Calculated properties

HgSO4 in Pmn21 by HSE06, corrected for spin-orbit coupling => computed least direct gap 3.70 eV
zinc-blende HgSe in F-43m by AM05 => longitudinal speed of sound 2.95 km/s, transverse speed of sound 1.40 km/s, Debye temperature 150 K [observed: Debye temperature 151 K]
orthorhombic CrC6O6 in Pnma, No. 62 by PBE+D3 (remark: D3 may have made this false) => computed least direct gap 3.59 eV
face-centered cubic Ir by vdW-DF3-opt2 => volume 14 Å³ per atom [observed: volume 14.15 Å³/atom (diffraction)]
UAs2 in P4/nmm by rev-vdW-DF2 => formation energy -0.7 eV per atom [observed: formation enthalpy -251 kJ/mol (298 K)]
demicheleite-(I) (BiSI) by r²SCAN0 => computed band gap 3.5 eV [observed: band gap 1.63 eV (band-edge photoluminescence peak at room temperature)]
orthopyroxene MnGeO3 by r²SCAN0 => formation energy -2.0 eV per atom
Cu2Sb in P4/nmm by r²SCAN0 => volume 16 Å³ per atom [observed: volume 16.28 Å³/atom (diffraction)]
monoclinic K3Mo10O30 in C2/m, No. 12 by RPBE => formation energy -1.9 eV per atom
zinc-blende CdS in F-43m by r²SCAN => bulk modulus 60 GPa [observed: CdS (P63mc): bulk modulus 62 GPa]
corundum-type Cr2O3 by LDA (remark: without LO-TO splitting) => highest zone-center phonon frequency 680 cm⁻¹
tetragonal SrO2 in I4/mmm, No. 139 by PBE => volume 14 Å³ per atom [observed: volume 13.76 Å³/atom (diffraction)]
KF in Fm-3m, on the r2SCAN structure by r²SCAN with spin-orbit coupling => computed least direct gap 6.89 eV [observed: band gap 10.72 eV (NaCl structure)]
cubic Cr in Im-3m, No. 229 by r²SCAN => isotropic shear modulus 122 GPa, isotropic Young's modulus 266 GPa, isotropic Poisson's ratio 0.0877, elastic constant C11 305 GPa, elastic constant C12 9.1 GPa, elastic constant C13 9.1 GPa [observed: shear modulus 120 GPa (bcc), Young's modulus 279 GPa (293 K), Poisson's ratio 0.21 (bcc), C11 339.8 GPa (bcc, 298 K), C12 67.8 GPa (single crystal, 300 K)]
Sn2P2S6 in Pc by LDA => formation energy -0.4 eV per atom
δ-YH2 in Fm-3m, No. 225 by r²SCAN+D4 => volume 12 Å³ per atom [observed: volume 12.02 Å³/atom (diffraction)]
Cr2GeC MAX phase in P63/mmc by optB86b-vdW => volume 11 Å³ per atom
CdI2-type CoBr2 by r²SCANh => spin moment of Co 2.65 μB [observed: ordered moment 2.8 μB (for Co, neutron diffraction)]
B1 LiCl by PET-MAD, harmonic, on a structure that the potential relaxed and DFT didn't (remark: without LO-TO splitting) => highest zone-center phonon frequency 192 cm⁻¹ [observed: LiCl (Fm-3m): highest zone-centre phonon 201 cm⁻¹ (film, far-infrared transmission)]
hexagonal CaTa4O11 in P6_322, No. 182 by vdW-DF3-opt2 => formation energy -3.1 eV per atom
monoclinic CeWO4Cl in Pc, No. 7 by PBE => computed band gap 0.1 eV
Cr3Ir in Pm-3n by r²SCAN+D4 => spin moment of Cr 1.97 μB
blue gold (AuIn2) by vdW-DF2 => formation energy -0.3 eV per atom [observed: formation enthalpy -18 kcal/mol (298.15 K)]
ordered chalcopyrite ZnSnP2 by BLYP => formation energy -0.2 eV per atom [observed: formation enthalpy -86.6 kJ/mol]
stibnite Sb2S3 in Pnma, No. 62 by vdW-DF-cx (remark: without LO-TO splitting) => highest zone-center phonon frequency 322 cm⁻¹
cubic SmS in Fm-3m, No. 225 by PET-OMat (a learned potential that was trained on PBE), at its own relaxed structure and not DFT's => formation energy -2.0 eV per atom [observed: formation enthalpy -430.9 kJ/mol (298 K)]
D022 VNi3 in I4/mmm, No. 139 by HSEsol => spin moment of V 0.59 μB, spin moment of Ni 0.30 μB
orthorhombic Tl3PS4 in Pnma, No. 62 by PBE0 => formation energy -0.5 eV per atom
cubic K2Zn(CN)4 in Fd-3m, No. 227 by revTPSS => bulk modulus 15 GPa
Ti2SnC MAX phase by vdW-DF3-opt2 => isotropic shear modulus 97.1 GPa, isotropic Young's modulus 238 GPa, isotropic Poisson's ratio 0.224, elastic constant C11 271 GPa, elastic constant C12 85.8 GPa, elastic constant C13 76.6 GPa [observed: shear modulus 83.9 GPa, Young's modulus 207.4 GPa, Poisson's ratio 0.24]
Rb4Ge(P2Se6)2 in Pca21 by HSE06 => volume 33 Å³ per atom [observed: volume 30.18 Å³/atom (293 K, diffraction)]
green phase BaTm2CuO5 by PBEsol => electronic permittivity 7.07